[PBE] NaBiRu2O6 (space group P4mm): density = 6.994 g/cm³, mean NN distance = 2.054 angstrom, length of lattice vector a = 5.770 angstrom, unit cell dimension c = 3.781 angstrom, mean bond length between the Ru site and its 6 nearest neighbours = 1.998 angstrom
[r2SCAN] trigonal Ca6P3Br2Cl (space group P31m): density = 2.457 g/cm³, mean NN distance = 2.834 angstrom, length of lattice vector a = 7.431 angstrom, unit cell dimension c = 7.472 angstrom, mean bond length between the P site and its 6 nearest neighbours = 2.853 angstrom
[PBE] SnSi2S6 (space group C2): density = 2.765 g/cm³, mean NN distance = 2.179 angstrom, length of lattice vector a = 11.00 angstrom, unit-cell edge length b = 5.739 angstrom, unit cell dimension c = 6.987 angstrom, cell angle beta (conventional cell) = 91.89 °
[PBEsol] monoclinic ordered Sn0.5Si0.5O2 (space group P21): density = 3.970 g/cm³, mean NN distance = 1.745 angstrom, length of lattice vector a = 5.330 angstrom, unit-cell edge length b = 4.235 angstrom, unit cell dimension c = 7.811 angstrom, cell angle beta (conventional cell) = 90.07 °
[rev-vdW-DF2] rhombohedral SnPt2Sb2Te6 (space group R3m): density = 8.292 g/cm³, mean NN distance = 2.919 angstrom, length of lattice vector a = 4.163 angstrom, unit cell dimension c = 60.76 angstrom, mean bond length between the Pt site and its 3 nearest neighbours = 2.742 angstrom
[PBE] zincblende AlN, +2% strain applied along the [001] axis: density = 3.173 g/cm³, mean NN distance = 1.910 angstrom, minimum first-shell distance around Al = 1.910 angstrom, longest Al–neighbour distance in the first coordination sphere = 1.910 angstrom, average transverse strain = -0.666 %; vs observed: unstrained AlN (point group 6mm, P63mc): density = 3.26 g/cm³
[LDA] tetragonal Sr2TiSnO6 (space group P4/mmm): density = 5.915 g/cm³, mean NN distance = 2.111 angstrom, length of lattice vector a = 5.573 angstrom, unit cell dimension c = 3.958 angstrom, mean bond length between the Ti site and its 6 nearest neighbours = 1.939 angstrom
[PBEsol] tetragonal ordered In0.5Al0.5N (space group P-4m2): density = 5.520 g/cm³, mean NN distance = 1.975 angstrom, length of lattice vector a = 3.296 angstrom, unit cell dimension c = 4.703 angstrom, shortest interatomic distance involving In = 2.140 angstrom
[PBEsol] rhombohedral KNbO3 (space group R-3): density = 3.979 g/cm³, mean NN distance = 2.056 angstrom, length of lattice vector a = 5.438 angstrom, unit cell dimension c = 17.60 angstrom, mean bond length between the K site and its 6 nearest neighbours = 2.709 angstrom; vs observed: KNbO3 (orthorhombic, Amm2): density = 4.621 g/cm³ (single crystal)
[LDA] rhombohedral Zr5CN4 (space group R-3m): density = 7.362 g/cm³, mean NN distance = 2.270 angstrom, length of lattice vector a = 3.226 angstrom, unit cell dimension c = 39.36 angstrom, mean bond length between the Zr site and its 6 nearest neighbours = 2.278 angstrom
[PBEsol] cubic Cs2HfI6 (space group Fm-3m): density = 5.239 g/cm³, mean NN distance = 3.103 angstrom, length of lattice vector a = 11.52 angstrom, mean bond length between the Hf site and its 6 nearest neighbours = 2.826 angstrom; vs observed: a = 11.609 Å (K2PtCl6 type)
[PBE] orthorhombic In6P5As (space group Pmm2): density = 4.719 g/cm³, mean NN distance = 2.587 angstrom, length of lattice vector a = 4.242 angstrom, unit-cell edge length b = 12.73 angstrom, unit cell dimension c = 5.987 angstrom, mean bond length between the In site and its 4 nearest neighbours = 2.597 angstrom
[PBE+D3(BJ)] rhombohedral MoS2 (space group R-3m): density = 5.258 g/cm³, mean NN distance = 2.417 angstrom, length of lattice vector a = 3.132 angstrom, unit cell dimension c = 17.86 angstrom, shortest interatomic distance involving Mo = 2.417 angstrom; vs observed: MoS2 (molybdenite, P63/mmc): density = 5.05 g/cm³
[PBE+D3(BJ)] hexagonal MoZrS4 (space group P-6m2): density = 4.521 g/cm³, mean NN distance = 2.484 angstrom, length of lattice vector a = 3.336 angstrom, unit cell dimension c = 12.02 angstrom, mean bond length between the Zr site and its 6 nearest neighbours = 2.524 angstrom
[rev-vdW-DF2] GeSnO2 (space group P4/nmm): density = 5.780 g/cm³, mean NN distance = 2.165 angstrom, length of lattice vector a = 3.730 angstrom, unit cell dimension c = 9.225 angstrom, mean bond length between the Ge site and its 4 nearest neighbours = 2.111 angstrom
[r2SCAN] orthorhombic HfVO4 (space group P21212): density = 7.412 g/cm³, mean NN distance = 1.923 angstrom, length of lattice vector a = 4.660 angstrom, unit-cell edge length b = 5.063 angstrom, unit cell dimension c = 5.572 angstrom, mean bond length between the V site and its 6 nearest neighbours = 1.958 angstrom
[PBEsol] PtPbSTe (space group R3m): density = 9.892 g/cm³, mean NN distance = 2.683 angstrom, length of lattice vector a = 3.707 angstrom, unit cell dimension c = 23.78 angstrom, mean bond length between the Pt site and its 6 nearest neighbours = 2.551 angstrom
[r2SCAN] monoclinic Cd2Sn2AsP3 (space group Cm): density = 4.966 g/cm³, mean NN distance = 2.529 angstrom, length of lattice vector a = 11.80 angstrom, unit-cell edge length b = 8.442 angstrom, unit cell dimension c = 8.460 angstrom, cell angle beta (conventional cell) = 90.15 °
[rev-vdW-DF2] AgGaO2 (space group P4/mmm): density = 6.744 g/cm³, mean NN distance = 2.077 angstrom, length of lattice vector a = 3.799 angstrom, unit cell dimension c = 3.576 angstrom, mean bond length between the Ag site and its 4 nearest neighbours = 2.609 angstrom
[PBEsol] rhombohedral Zn2HfSiO6 (space group R3): density = 7.201 g/cm³, mean NN distance = 1.867 angstrom, length of lattice vector a = 5.063 angstrom, unit cell dimension c = 13.51 angstrom, mean bond length between the Si site and its 6 nearest neighbours = 1.813 angstrom
[PBE+D3(BJ)] WRuAs2Cl2 (space group P-6m2): density = 7.817 g/cm³, mean NN distance = 2.522 angstrom, length of lattice vector a = 3.040 angstrom, unit cell dimension c = 13.42 angstrom, mean bond length between the Ru site and its 6 nearest neighbours = 2.506 angstrom
[PBE] tetragonal ZrGe3O8 (space group P-4m2): density = 5.124 g/cm³, mean NN distance = 1.913 angstrom, length of lattice vector a = 3.804 angstrom, unit cell dimension c = 9.790 angstrom, mean bond length between the Ge site and its 6 nearest neighbours = 1.928 angstrom
[r2SCAN] rhombohedral LiAsF6 (space group R-3): density = 3.051 g/cm³, mean NN distance = 1.792 angstrom, length of lattice vector a = 8.281 angstrom, unit cell dimension c = 5.384 angstrom, mean bond length between the Li site and its 12 nearest neighbours = 2.701 angstrom; vs observed: a = 5.016, c = 13.028 Å (powder XRD)
[PBE] tetragonal TaW2Co2 (space group I4/mmm): density = 15.46 g/cm³, mean NN distance = 2.586 angstrom, length of lattice vector a = 3.143 angstrom, unit cell dimension c = 14.49 angstrom, mean bond length between the Co site and its 8 nearest neighbours = 2.572 angstrom
[PBEsol] Sr2MgMoO6 (space group Fm-3m): density = 5.323 g/cm³, mean NN distance = 2.094 angstrom, length of lattice vector a = 7.876 angstrom, mean bond length between the Mg site and its 6 nearest neighbours = 2.032 angstrom
[PBE] rhombohedral AgCo (space group R-3m): density = 9.516 g/cm³, mean NN distance = 2.711 angstrom, length of lattice vector a = 2.711 angstrom, unit cell dimension c = 13.72 angstrom, mean bond length between the Ag site and its 12 nearest neighbours = 2.741 angstrom
[PBE] tetragonal Zr2N2O (space group I4/mmm): density = 4.183 g/cm³, mean NN distance = 2.049 angstrom, length of lattice vector a = 4.027 angstrom, unit cell dimension c = 11.09 angstrom, mean bond length between the Zr site and its 4 nearest neighbours = 2.118 angstrom
[r2SCAN] YSc2In2N5 (space group R3m): density = 6.318 g/cm³, mean NN distance = 2.309 angstrom, length of lattice vector a = 3.300 angstrom, unit cell dimension c = 39.99 angstrom, mean bond length between the In site and its 6 nearest neighbours = 2.335 angstrom
[PBEsol] tetragonal VMoSe5 (space group I4mm): density = 3.685 g/cm³, mean NN distance = 2.313 angstrom, length of lattice vector a = 6.490 angstrom, unit cell dimension c = 11.59 angstrom, mean bond length between the Se site and its 2 nearest neighbours = 2.357 angstrom
[PBE] orthorhombic Hf2NbCN2 (space group Imm2): density = 11.64 g/cm³, mean NN distance = 2.237 angstrom, length of lattice vector a = 3.205 angstrom, unit-cell edge length b = 4.527 angstrom, unit cell dimension c = 9.636 angstrom, mean bond length between the Nb site and its 6 nearest neighbours = 2.278 angstrom
[PBE] fcc Ag: density = 10.05 g/cm³, mean NN distance = 2.932 angstrom, length of lattice vector a = 4.146 angstrom, mean bond length between the Ag site and its 12 nearest neighbours = 2.932 angstrom; vs observed: density = 10490 kg/m³, or 10.49 g/cm³ (>99% pure), a = 4.085 Å
[PBEsol] tetragonal TaNbSe5 (space group I4mm): density = 4.085 g/cm³, mean NN distance = 2.425 angstrom, length of lattice vector a = 6.762 angstrom, unit cell dimension c = 11.89 angstrom, mean bond length between the Se site and its 2 nearest neighbours = 2.446 angstrom